First-principles data

Crystal; Symmetry; Case; Functional; Remark; Result; experiment
ordered MoS0.5Te1.5; P3m1; neutral Te-site vacancy (VTe) (site 2 of 3), 24-atom cell, from the pure elements; DFT-HSE06; doubtful: it includes the strain energy of another functional's geometry; E_f 2.59 eV; -
InPdU; P31m; -; HSE03; -; "near-Fermi-level density of states (DOS, window half-width ≈ 0.4 eV) 0.550 states/eV per atom; spin polarization near EF 16.46 %; largest single-site spin moment (m_max) 2.068 μ_B"; InPdU (ZrNiAl type, P-62m): ordered moment = 1.5 μB (single crystal, for U, square-up +-++- structure below 8.5 K, neutron diffraction)
Ca4Ir; Pm-3m; Au at the Ir position (AuIr), 1 in 8; vdW-DF2; doubtful: it includes the strain energy of another functional's geometry; substitutional energy -0.43 eV; -
Al5CoTaTi3; P4mm; -; EAM (force field); "doubtful: it relaxed to a cell whose proportions differ from the given one's by over 8%; without LO-TO splitting"; top zone-centre optical mode 290 cm-1; -
Ta3WRu2; P4/mmm; (101) surface, 9.0 Å film; DFT-r2SCAN; -; calculated energy gap 0.00 eV; -
MgZrRuRh; P4mm; neutral Ru-on-Mg antisite, 32-atom cell, from the pure elements; DFT-r2SCAN; -; E_f 1.69 eV; -
CHf2Zn(11-20) slab; R-3m; 6.5 Å film; DFT (LDA); -; work function 3.03 eV; -
Cd3Mg4Te8Zn; C2; -; DFT-PBEsol; -; calculated energy gap 1.54 eV; -
CoCr6Mn2; Immm; -; DFT-PBEsol; -; avg. distance from Cr to its 12 NNs 2.539 Å; -
GaPt6Y; P4/mmm; Pd at the Pt position (PdPt) (next to 2 Ga, 8 Pt and 2 Y), 1 in 24; r2SCAN+SOC; -; near-Fermi-level density of states (DOS, window half-width ≈ 0.4 eV) 0.590 states/eV per atom; -
CaSn2Te3(10-10) slab; P-3m1; 11.6 Å film; DFT-HSE06; -; EA 4.04 eV; -
IrMgZn2(100) slab; I4/mmm; 7.6 Å film; DFT (LDA); doubtful; near-Fermi-level density of states (DOS, window half-width ≈ 0.2 eV) 0.514 states/eV per atom; -
Sc5GeS4; -; (110) film, about 12 Å thick ({210} on the underlying cubic axes), with Lu for the outermost Sc; DFT-HSE06; -; work function 2.22 eV; -
Ag4Zn5Al; P4/mmm; -; PET-MAD-S 1.6 (machine-learned potential); -; softest optical mode frequency at q = 0 (negative if unstable) 29.66 cm-1; -
SeTeW; Pmmn; -; PET-OMat-S (machine-learned potential); doubtful: it includes the strain energy of another functional's geometry; ΔEf -0.29 eV per atom; -
Sr2AgZn; P4/mmm; (110) surface, 8.2 Å film; r2SCAN+SOC; doubtful; near-Fermi-level density of states (DOS, window half-width ≈ 0.2 eV) 0.761 states/eV per atom; -
Sr2TeBr2; P-3m1; (11-20) surface, 4.7 Å film; DFT-HSE06; -; "average nearest-neighbor distance 2.983 Å; height difference between the highest and lowest nuclei in the film 2.917 Å; smallest interatomic separation 2.926 Å"; -
Ga4LaSc2(100) slab; Immm; 10.2 Å film; DFT-r2SCAN; -; near-Fermi-level density of states (DOS, window half-width ≈ 0.2 eV) 0.756 states/eV per atom; -
B8 magnesium telluride; -; Se at the Mg position (SeMg), 1 in 24; DFT-HSE06; -; "calculated widest gap in the density of states around EF 1.282 eV; calculated electronic gap between occupied and empty levels 1.282 eV"; undoped MgTe (F-43m): band gap = 3.6 eV
GaInSTe; P-6m2; neutral O in an interstitial position (O_i), 32-atom cell, from the pure elements; MS0; doubtful: it includes the strain energy of another functional's geometry; E_f -1.02 eV; -
LaNi14Y3; R3m; -; DFT-r2SCAN; -; net spin moment 0.19 μB/atom; -
FeCo4Al5; P4/mmm; -; OFR2; doubtful: it includes the strain energy of another functional's geometry; ΔEf -0.55 eV per atom; -
GaMgRu; -; thin (100)-oriented layer, about 10 Å thick (on the ordered crystal's own axes), with Zn for the outermost Ga; DFT-PBEsol; -; near-Fermi-level density of states (DOS, window half-width ≈ 0.2 eV) 0.690 states/eV per atom; -
FePt3; P4/mmm; Na substituting for Fe, 1 in 8; DFT-PBEsol; -; substitutional energy 0.53 eV; -